DFT results

Within DFT-PBEsol, Sc5Pd2As in Fmmm is found to have an average DOS within approximately ±0.4 eV of the Fermi level of 0.964 states/eV per atom.

orthorhombic Cu1 Ga1 Zr1 in Imm2 was studied in r2SCAN+SOC, where its average DOS within approximately ±0.4 eV of the Fermi level equals 0.595 states/eV per atom.

Within DFT-PBEsol, orthorhombic Ca2 Ge1 O4 in Fddd is found to have a conduction-band effective mass of 0.42 m₀.

Within HSE03+SOC, the (001) facet of orthorhombic Bi1 In1 Se3 in Pnma (13.5 Å film) is found to have a calculated energy gap of 1.42 eV. Experimentally, Bi1 In1 Se3 (alloy, R-3m) has a band gap of 0.85 eV (film, optical).

Substitutional Be on the Ga site (BeGa) in beta-GaSe (6.25% Be) was studied in PBEsol+D3(BJ) (remark: doubtful), where its net magnetic moment of the simulation cell (spin only) equals 0.175 μB and its maximum site-projected spin moment equals 0.011 μB.

Within hybrid DFT (HSE06), the (11-20) facet of hexagonal F1 La1 Se1 in P6_3/mmc (4.2 Å film) is found to have a calculated energy gap of 2.75 eV. In experiments on bulk F1 La1 Se1 (P63/mmc), the band gap is 2.81 eV (powder, diffuse reflectance).

Within hybrid DFT (HSE06), the (010) surface of RhNiCu2 in C2/m (6.4 Å film) is found to have a calculated energy gap of 0.00 eV.

Within MGGAC, the (10-10) facet of trigonal Cd2 Mg1 S6 Zn3 in P31m (17.6 Å film) is found to have a CBM depth below vacuum of 3.55 eV.

Within DFT (r2SCAN), the (010) facet of monoclinic ordered Hg0.4Zn0.6S0.8Se0.2 in Cm (3.9 Å film) is found to have a CBM depth below vacuum of 3.79 eV.

The (10-10) facet of rhombohedral Cu2 Ga1 Pd1 Sc4 in R-3m (5.3 Å film) was studied in HISS, where its calculated energy gap equals 0.00 eV.

The (100) facet of tetragonal Ag1 Al1 Hg2 Se4 in I-42m (15.0 Å film) was studied in DFT (r2SCAN), where its calculated energy gap equals 1.03 eV.

A neutral S-on-Se antisite defect (SSe) (site 2 of 5) in a sheet of Hf2 S1 Se5 Ta1 (27-atom cell) was studied in DFT (r2SCAN), where its work function equals 4.96 eV.

An atomically thin sheet of trigonal Mn1 S2 in P-3m1 (3 layers) was studied in DFT (LDA), where its average DOS within approximately ±0.2 eV of the Fermi level equals 0.650 states/eV per atom, its spin polarization ratio near the Fermi energy equals -20.44 %, its maximum site-projected spin moment equals 2.276 μB, its MCA energy (positive for easy-axis anisotropy) equals -0.078 meV per atom, its MAE per unit area of the film (positive for easy axis) equals -1.291 mJ/m² and its mL (most magnetic element) equals -0.005 μB.

Within DFT-PBEsol, a sheet of In2Ga2S3Te3 is found to have a calculated electronic gap between occupied and empty levels of 0.040 eV.

The (110) facet of tetragonal Pt4 Sc5 Sn1 in P4/mmm (9.2 Å film) was studied in DFT-PBEsol, where its average DOS within approximately ±0.2 eV of the Fermi level equals 0.491 states/eV per atom.

Within hybrid DFT (HSE06), tetragonal ordered Cd0.5Zn0.5SiAs2 in I-4 is found to have a conduction-band effective mass of 0.10 m₀.

The (010) surface of Ta2SnO6 in C2/m (7.7 Å film) was studied in DFT (r2SCAN), where its CBM depth below vacuum equals 2.87 eV.

The (110) surface of Sc3Zn2Ga in P4/mmm (4.7 Å film) was studied in SevenNet-l3i5 (machine-learned potential), where its specific surface energy equals 0.87 J/m^2.

As substituting for Se in Cd2SeTe in Pmc21 (1 in 8) was studied in DFT (LDA) (remark: doubtful), where its net magnetic moment of the simulation cell (spin only) equals 0.246 μB and its maximum site-projected spin moment equals 0.088 μB.

trigonal Nb1 Ni2 Ti1 Zn2 in P-3m1 was studied in DFT (r2SCAN), where its average DOS within approximately ±0.2 eV of the Fermi level equals 0.420 states/eV per atom.

The (11-20) facet of rhombohedral C4 Ti2 V1 W1 in R3m (4.5 Å film) was studied in HSE12s, where its work function equals 4.30 eV.

Within DFT (r2SCAN), a neutral As-on-Ga antisite defect (AsGa) (next to 2 As and 2 Sb) in orthorhombic As3 Ga6 P1 Sb2 in C222 (24-atom cell, from the pure elements) is found to have a ΔEf of 1.88 eV.

The (010) surface of MnFe2Co8Ni in Cmm2 (15.7 Å film) was studied in DFT (r2SCAN) (remark: doubtful: it includes the strain energy of another functional's geometry), where its specific surface energy equals 2.18 J/m^2.

The (001) facet of orthorhombic Al1 Ca1 Ga2 in Pnma (16.7 Å film) was studied in hybrid DFT (HSE06), where its calculated energy gap equals 0.00 eV.